Calculated properties

Q: What does r²SCAN give for D019 Fe3Ga (P63/mmc)?
A: The N(E) within ~0.4 eV of E$_{F}$ is 0.618 states/eV per atom, the spin polarisation near the Fermi level is -44.60 % and the largest on-site spin moment is 2.635 μ_B.
When Fe3Ga (Fm-3m) is measured, the ordered moment is 1.7 μB (for Fe).

Q: What does r2SCAN+SOC give for a neutral Ti vacancy (site 2 of 2) in Ti2Co2Cu2GaAl (P-4m2) (32-atom cell, from the pure elements) (remark: doubtful: it includes the strain energy of another functional's geometry)?
A: The formation energy is 1.3 eV.

Q: What does GGA-PBEsol give for the (100) SnAuPd$_{4}$ surface (C2/m) (t$_{film}$ = 8.4 Å)?
A: The specific surface energy is 1.7 J/m2.

Task: estimate the vdW-DF-C09 result for the (110) SnPd$_{8}$ surface (I4/mmm) (t$_{film}$ = 17.6 Å).
Answer: computed E$_{gap}$ 0.0 eV

Task: estimate the r²SCAN result for potassium difluorophosphate (KPO$_{2}$F$_{2}$) (Pnma).
Answer: computed width of the largest electronic gap close to E$_{F}$ 6.234 eV and computed energy gap between occupied and unoccupied states 6.234 eV

Task: estimate the r²SCAN result for the (100) Ni$_{2}$Co$_{5}$Fe surface (I4/mmm) (t$_{film}$ = 5.2 Å).
Answer: N(E) within ~0.2 eV of E$_{F}$ 0.791 states/eV per atom, spin polarisation near the Fermi level -63.85 % and largest on-site spin moment 3.192 μ_B

Task: estimate the GGA-PBEsol result for Al$_{2}$Pt$_{7}$CaSr$_{2}$ (R-3m).
Answer: formation enthalpy -0.9 eV/atom

Task: estimate the r²SCAN result for a neutral Al-site vacancy in Al$_{4}$SrBa (F-43m) (24 atoms per supercell).
Answer: N(E) within ~0.4 eV of E$_{F}$ 0.481 states/eV per atom

Task: estimate the LDA result for CuK$_{4}$RbSb$_{2}$ (R-3m).
Answer: conduction-band effective mass 0.16 m₀

Q: What does HSE give for the (10-10) surface of PtNi2Al3 (P-3m1) (3.6 Å film)?
A: The computed E$_{gap}$ is 0.0 eV.

Q: What does r2SCAN+D3(BJ) give for Se-site S (site 1 of 4) in Sn$_{3}$HfSe$_{8}$ (P-1) (1 out of 16) (remark: doubtful: it includes the strain energy of another functional's geometry)?
A: The substitutional energy is -0.4 eV.

Task: estimate the MACE-MPA-0 (machine-learned potential) result for a neutral S-site vacancy (next to 4 Ca and 2 Sr) in CaSr$_{4}$S$_{5}$ (I4/mmm) (pure-element reservoirs, 30-atom supercell).
Answer: formation energy 4.7 eV